DFT results

crystal, space group, system, functional, remark, result, experiment
Au, R-3m, -, r²SCAN, -, mean atomic volume 17.6 Å³ per atom, "Au (Fm-3m): volume 16.88 Å³/atom (293 K, diffraction)"
Bi2CuAgNi4, Pm, -, PW91, -, density of states within about 0.2 eV of the Fermi energy 0.733 states/eV per atom, -
ZnGeO2, C2/m, at 1.5 GPa, optB88-vdW, -, mean atomic volume 12.2 Å³ per atom, -
Cd5ZnS6, C2/m, -, PBE, -, calculated VBM–CBM gap 0.56 eV, -
B2 FeCo, -, -, PBE, -, density of states within about 0.2 eV of the Fermi energy 0.725 states/eV per atom; Fermi velocity averaged over the Fermi surface 3.858 10⁵ m/s; near-EF spin polarization -56.72 %; largest atomic spin magnetic moment 2.769 μB, "ordered moment 3 μB (B2, for Fe, ordered alloy, approximate value, polarised neutron diffraction)"
Al2Ga2CdMgO8, Imm2, +1% uniaxial strain along [100], r²SCAN, -, total energy per atom referenced to zero strain 0.672 meV atom⁻¹; uniaxial stress σ (positive in tension) 2.170 GPa, -
SnZr2SiO8, Pmmm, on the lattice of Ge2SnSiO8, PBEsol, without LO-TO splitting, top zone-centre optical mode 1049 cm-1, -
Hf2SSe3, P3m1, -1% biaxial strain in the (0001) plane, B3LYP, -, calculated VBM–CBM gap 1.26 eV, "unstrained Hf2SSe3 (alloy, P-3m1): band gap 1.35 eV (300 K, optical absorption edge)"
rutile GeO2, -, at 10 GPa, HSE06, -, calculated VBM–CBM gap 4.10 eV, "GeO2 (rutile, P42/mnm) at ambient pressure: band gap 4.68 eV (10 K, optical absorption)"
SnNiCuPd, F-43m, at 5 GPa, PBEsol, -, cell length a 6.040 Å; D_calc 10.47 g/cm^3; avg. NN distance rNN 2.615 Å; minimum distance from Sn to its nearest neighbors 2.615 Å; maximum distance from Sn to its first-shell neighbors 2.615 Å; relative change in volume ΔV/V0 -2.791 %, -
Sn2CdMgO6, R3, at 2.5 GPa, PBEsol, -, harmonic average of the effective mass of holes over crystal directions 2.143 m_0, -
IrTi3Si4, Pm, -, PBEsol, -, density of states within about 0.2 eV of the Fermi energy 0.560 states/eV per atom, -
TiWN2, P-6m2, -, PBEsol, -, mean atomic volume 9.8 Å³ per atom, -
Zn2NBr, -, "2D sheet, -2% biaxial strain in its plane", LDA, doubtful, EA 2.93 eV, -
NiRuSi2, P21, +1% biaxial strain in the (001) plane, MACE-MPA-0 (machine-learned potential), -, mean atomic volume 12.3 Å³ per atom, -
InAg2Au, Fm-3m, at 12 GPa, PBEsol, -, density of states within about 0.2 eV of the Fermi energy 0.256 states/eV per atom; Fermi velocity averaged over the Fermi surface 13.80 10⁵ m/s, -
hexagonal WC, P-6m2, -, LDA, -, enthalpy of formation -0.24 eV/atom, formation enthalpy -9.1 kcal/mol (hexagonal)
Al6CuIr, P-6m2, -, r²SCAN, -, density of states within about 0.2 eV of the Fermi energy 0.304 states/eV per atom, -
Mo2S3Te, Imm2, +0.8% uniaxial strain along [100], PBE+D3(BJ), -, maximum distance from S to its first-shell neighbors 2.422 Å; average transverse strain -0.145 %, -
Al10MoW, P312, +2% biaxial strain in the (0001) plane, EAM (force field), -, mean atomic volume 17.4 Å³ per atom, -
BiAs, R3m, -, PET-MAD-S 1.6 (machine-learned potential), doubtful: it relaxed to a cell whose proportions differ from the given one's by over 8%, mean atomic volume 29.1 Å³ per atom, -
PdCuSnBi, P3m1, on the lattice of AuCuSnBi, rev-vdW-DF2, -, density of states within about 0.2 eV of the Fermi energy 0.456 states/eV per atom, -
GaInPAs, Pmm2, -1% biaxial strain in the (100) plane, PBE+D3(BJ), -, mean atomic volume 24.2 Å³ per atom, -
Sn2Si3Ge5, I-4m2, -1.6% uniaxial strain along [110], GFN1-xTB (tight binding), -, total energy per atom referenced to zero strain 1.280 meV atom⁻¹; uniaxial stress σ (positive in tension) -1.017 GPa, -